* Cs1 O6 Te2 [Fd3̄m]: HSE06 average DOS within approximately ±0.4 eV of the Fermi level 0.046 states/eV per atom
* ordered Cd₀.₈Hg₀.₂Te [Cm]: HSE06 theoretical width of the largest electronic gap close to E_F 1.151 eV, theoretical occupied-unoccupied gap 1.151 eV [measured: Cd0.8Hg0.2Te (alloy, F-43m): band gap 1.05 eV (300 K, optical transmission)]
* WMo5Al2 [P-4m2]: rev-vdW-DF2 average DOS within approximately ±0.4 eV of the Fermi level 0.434 states/eV per atom
* La2YGa6 [R-3m]: r2SCAN ρ_calc 6.321 g/cm³, average nearest-neighbor distance 2.725 Å, a-axis length 7.377 Å, lattice constant c 13.13 Å, average nearest-neighbor distance around La (CN = 12) 3.293 Å, average nearest-neighbor distance around Y (CN = 12) 3.288 Å
* TaPt2Ni [Pmmn], Nb substituting for Ta, 1 in 8: r2SCAN+SOC (remark: doubtful: it includes the strain energy of another functional's geometry) energy of substitution 0.20 eV
* Ga3 In5 Se4 Te4 [Cm], nanosheet, 1-layer: r2SCAN+D3(BJ) average nearest-neighbor distance 2.629 Å, thickness d from the bottommost to the topmost atom 3.893 Å, a-axis length 4.089 Å, cell parameter along the b axis 21.42 Å
* In1 Pt2 Sr2 [C2/c], (100) slab, 19.9 Å thin film: HSE06 work function 2.87 eV
* β′-Mg₉Si₅, point defect Co_Mg (4-fold site), on 1 of 18 sublattice sites: TM average DOS within approximately ±0.4 eV of the Fermi level 0.296 states/eV per atom
* tetragonal germanium phosphide [I4mm], (110) slab, 12.5 Å thin film: BEEF-vdW average DOS within approximately ±0.2 eV of the Fermi level 0.370 states/eV per atom
* Al2 Ca1 Pd4 Y1 [P6̄m2], point defect Ta_Y, on 1 of 4 sublattice sites: TPSS (remark: doubtful: it includes the strain energy of another functional's geometry) energy of substitution 2.37 eV
* two-layer pseudowollastonite (calcium metasilicate) [C2/c], point defect Zr_Ca (site 2 of 2), on 1 of 6 sublattice sites: r2SCAN+D3(BJ) theoretical width of the largest electronic gap close to E_F 4.949 eV, theoretical occupied-unoccupied gap 0.209 eV
* C1 S1 Sc1 Y1 [R3m]: MACE-MPA-0 (machine-learned potential) heat of formation -1.32 eV per atom
* C15 TiCo2 [Fd-3m], Be substituting for Co, 25% Be: r2SCAN average DOS within approximately ±0.4 eV of the Fermi level 0.942 states/eV per atom
* Ge3 O2 Sc4 Y2 [I4/mmm], point defect Si_Ge (9-fold site), with 16.7% silicon: HISS average DOS within approximately ±0.4 eV of the Fermi level 0.405 states/eV per atom
* ilmenite-type magnesium metagermanate, point defect Co_Mg, on 1 of 8 sublattice sites: r2SCANh theoretical width of the largest electronic gap close to E_F 3.789 eV, theoretical occupied-unoccupied gap 3.789 eV, cell spin magnetic moment 3 μB, largest local spin magnetic moment μ_spin 2.653 μB [measured: undoped MgGeO3 (Pbca): optical gap 5.68 eV (polycrystal, 295 K, diffuse reflectance)]
* Cu2 Mo1 Pt3 [P4/mmm], (101) slab, 10.7 Å thin film: r2SCAN+SOC average DOS within approximately ±0.2 eV of the Fermi level 0.680 states/eV per atom
* Cu1 Na1 Te3 Zr1 [Pnma], (001) slab, 10.8 Å thin film: PBEsol surface energy 0.33 J/m²
* Ge1 La1 Se1 Y1 [R3m]: r2SCAN average DOS within approximately ±0.4 eV of the Fermi level 0.264 states/eV per atom
* Na2UO4 [Pbam], (100) surface, 11.4 Å film: HSE06 surface energy 0.52 J/m²
* Cl2 F1 Rb1 [P4/mmm]: PET-MAD-S 1.6+D3(BJ) (machine-learned potential) atomic volume 26.3 Å³ per atom
* La3 Pt2 Si4 [C2/m], neutral point defect V_La (site 2 of 2), 27-site supercell: HSE06 average DOS within approximately ±0.4 eV of the Fermi level 0.467 states/eV per atom
* Sr2SnO4 [P42/ncm], Mg substituting for Sr, 1 in 8: HSE06 theoretical width of the largest electronic gap close to E_F 4.322 eV, theoretical occupied-unoccupied gap 4.322 eV [measured: undoped Sr2SnO4 (Cmce): optical gap 4.6 eV (roughly, at an unstated temperature, by optical absorption)]
* Ba4Au2AsP [P2/m], S substituting for P, 1 in 4: AM05 (remark: doubtful: it includes the strain energy of another functional's geometry) energy of substitution -2.09 eV
* Ca1 In3 Pd4 Sr2 [C222]: HISS average DOS within approximately ±0.4 eV of the Fermi level 0.426 states/eV per atom